Calculated properties

| Formula | Space group | Case | Theory | Cell volume per atom [A^3/atom] | experiment |
|---|---|---|---|---|---|
| Al₈Au₂ErFe₂ | Cmcm | - | PBE | 16 | - |
| Ga₇P₄Sb₃ | Cm | Cm order with 57% unlike pairs | PET-OMAD-S+D3(BJ) (machine-learned potential) | 23 | - |
| FeSi-type osmium monosilicide | - | - | PBEsol | 13 | volume 13.22 Å³/atom (diffraction) |
| CNb₂P | Pmc2₁ | at 4.5 GPa | optB88-vdW | 14 | - |
| Cl₈Li₆Mg | Fm-3m | -1.5% biaxial strain in the (110) plane | LDA | 16 | - |
| CSi₅ | Imm2 | - | GFN1-xTB (tight binding) | 18 | - |
| GeSiO4 | I-4 | -2% uniaxial strain along [100] | PBE | 16 | - |
| Cu | Fm-3m | at 1.5 GPa | LDA | 11 | Cu (Fm-3m) at ambient pressure: volume 11.79 Å³/atom (293 K, diffraction) |
| Co₃Fe₅ | Im-3m | +1.5% biaxial strain in the (111) plane | EAM (force field) | 12 | - |
| NbSSe | P6₃mc | - | PBE+D3(BJ) | 20 | - |
| ordered TiSe₀.₅S₀.₅ | Imm2 | +0.75% biaxial strain in the (100) plane | LDA | 15 | - |
| Al₃Co | P4/mmm | - | EAM (force field) | 16 | - |
| NRu₄ | Pm-3m | - | PET-OMat-S (machine-learned potential) | 13 | - |
| Mo₂S₈VW | P3m1 | +3% uniaxial strain along [11-20] | PBE+D3(BJ) | 17 | - |
| HfRhGe | P-62m | -3% biaxial strain in the (0001) plane | PET-OMat-S (machine-learned potential) | 16 | - |
| ordered Hf₀.₅Zr₀.₅O₂ | I4₁/amd | - | SevenNet-0 (machine-learned potential) | 11 | - |
| AlCu₂Ni | Cmmm | -1.5% biaxial strain in the (010) plane | PET-OMat-S (machine-learned potential) | 12 | - |
| cubic spinel cadmium indate | - | - | MACE-MPA-0 (machine-learned potential) | 14 | volume 13.75 Å³/atom (diffraction) |
| Ta2VMoP4 | Pm | - | PET-OMat-S (machine-learned potential) | 15 | - |
| In2PAs | R3m | +3% uniaxial strain along [11-20] | MACE-MPA-0 (machine-learned potential) | 28 | - |
| ordered W₀.₇₅Mo₀.₂₅ | P-1 | - | PW91 | 16 | - |
| Fe₂NiO₆Sr₃ | P4/mmm | - | SevenNet-l3i5 (machine-learned potential) | 14 | - |
| CuAu-ordered Ga2AsSb | P-4m2 | - | RPBE | 28 | - |
| AgAlLi₅Sn | R3m | - | PET-OMat-S (machine-learned potential) | 17 | - |
| tin monoxide | Pmn2₁ | - | rev-vdW-DF2 | 19 | SnO (P4/nmm): volume 17.48 Å³/atom (diffraction) |
| O₇RuSr₃Ti | I4mm | -4.5% biaxial strain in the (110) plane | SevenNet-l3i5 (machine-learned potential) | 13 | - |
| NbSi₆VW | P2 | -0.8% uniaxial strain along [001] | PBE | 14 | - |
| EuPbSeTe | R3m | +1.5% biaxial strain in the (0001) plane | SevenNet-0 (machine-learned potential) | 33 | - |
| Al₂GaP₃ | P3m1 | - | revPBE+D3(BJ) | 20 | - |
| ordered PtSi₀.₇₅Ge₀.₂₅ | Pm | - | r2SCAN | 15 | - |
| ClO₄PY₄ | C2/m | - | SevenNet-l3i5 (machine-learned potential) | 18 | - |
| SnGe | P63mc | -2.4% uniaxial strain along [0001] | GFN1-xTB (tight binding) | 28 | - |